DFT results

| crystal | symmetry | case | theory | result | experimental value |
|---|---|---|---|---|---|
| monoclinic MoWNb₂O₈ | C2/m | (100)-plane biaxial strain: +2.4% | PBE | longest Mo–X distance (X = first-shell neighbor) 2.097 Å; lattice strain Δd/d0 of the (100) planes -2.924 % | - |
| post-perovskite Ga₂O₃ | - | - | HSE06@PBE | theoretical bandgap 3.06 eV | Ga2O3 (monoclinic, C2/m): band gap = 4.9 eV |
| rhombohedral FeRuTi₂O₆ | R3 | at a pressure of 4.5 GPa | PBEsol | volume per atom 9.4 A^3/atom | - |
| CrVO4 | Cmmm | started as Cmmm | HSE06 | largest local magnetic moment (spin contribution) 2.697 μ_B | CrVO4 (CrVO4 type, Cmcm): ordered moment = 2.1 μB (for Cr, neutron diffraction) |
| NaCl-type LaTe | - | (110)-plane biaxial strain: +0.75% | WC | theoretical bandgap 0.00 eV | unstrained LaTe (NaCl type, Fm-3m): band gap = 0 eV (a metal, no gap) |
| hexagonal Pt₃TaS₆Te₂ | P6̄m2 | - | LDA | DOS near EF (about ±0.4 eV) 0.613 states/eV per atom | - |
| NaLiSe | P4/nmm | - | PBEsol | formation energy per atom -1.12 eV/atom | - |
| CoPd3Cu2Sn6 | P-3m1 | -3% uniaxial strain along [0001] | r2SCAN | volume per atom 18.8 A^3/atom | - |
| orthorhombic Ni₄Pt₄CoFe₃ | Pmm2 | +2% [100] uniaxial strain, lateral dimensions fixed | PET-OMat-S (machine-learned potential) | elastic strain energy 3.773 meV per atom; uniaxial stress (tension positive) 4.779 GPa | - |
| cubic PtSi | P2₁3 | - | r2SCAN | volume per atom 15.0 A^3/atom | PtSi (Pnma): volume = 14.79 Å³/atom (diffraction) |
| trigonal InScN₂ | P3m1 | - | optB88-vdW | me* 0.20 m₀ | - |
| paraelectric TaLiO₃ | - | - | AM05 | volume per atom 10.7 A^3/atom | TaLiO3 (R3c): volume = 10.57 Å³/atom (293 K, diffraction) |
| tetragonal CdZnTe₂ | P4̄m2 | - | PET-OMat-S (machine-learned potential) | volume per atom 32.8 A^3/atom | - |
| monoclinic Mn₃Cu₉Tm₂P₇ | Pm | - | PBE | unit-cell parameter a 9.511 Å; lattice parameter b 3.747 Å; c-axis length 9.525 Å; angle between the a and c axes of the conventional cell 119.9 deg | - |
| K2ZrWO6 | P4/mmm | at 12 GPa | PBEsol | volume per atom 12.4 A^3/atom | - |
| orthorhombic WMo₃Se₈ | Pmm2 | - | r2SCAN+rVV10 | theoretical bandgap 0.85 eV | - |
| monoclinic Ge₂STe | Pm | - | PBE | volume per atom 26.5 A^3/atom | - |
| trigonal Sn₅Si₇ | P3m1 | (101̄0)-plane biaxial strain: +0.8% | PBE | c-axis length 20.97 Å; calculated density 4.091 g/cc; average nearest-neighbor distance ⟨dNN⟩ 2.511 Å; d_min(Sn–first shell) 2.593 Å; longest Sn–X distance (X = first-shell neighbor) 2.885 Å; lattice strain Δd/d0 of the (101̄0) planes -0.771 % | - |
| B2 ZnAu | - | at a pressure of 12 GPa | PBEsol | unit-cell parameter a 3.057 Å; calculated density 15.25 g/cc; average nearest-neighbor distance ⟨dNN⟩ 2.647 Å; d_min(Zn–first shell) 2.647 Å; longest Zn–X distance (X = first-shell neighbor) 2.647 Å; ΔV/V0 -6.755 % | ZnAu (Pm-3m) at ambient pressure: a = 3.19 Å (diffraction) |
| rhombohedral AlInO₃ | R3m | - | PBEsol | lowest zone-centre optic mode frequency (negative when imaginary) 179.9 cm⁻¹; direction-averaged optical dielectric constant 4.011; long-wavelength index of refraction (isotropic average) 2.003; extraordinary minus ordinary refractive index -0.068 | - |
| trigonal ZrSiO₄ | P3̄m1 | - | optB88-vdW | formation energy per atom -2.91 eV/atom | ZrSiO4 (zircon, I41/amd): formation enthalpy = -2033.4 kJ/mol (298 K) |
| TaTiO4 | Cmmm | - | SevenNet-l3i5 (machine-learned potential) | volume per atom 11.5 A^3/atom | - |
| cubic SnTiPb₂O₆ | Fm3̄m | - | MACE-MPA-0+D3(BJ) (machine-learned potential) | volume per atom 13.0 A^3/atom | - |
| tetragonal Zr₂SrBaO₆ | P4/mmm | - | HSE06@PBE | theoretical minimum direct band gap 5.400 eV | - |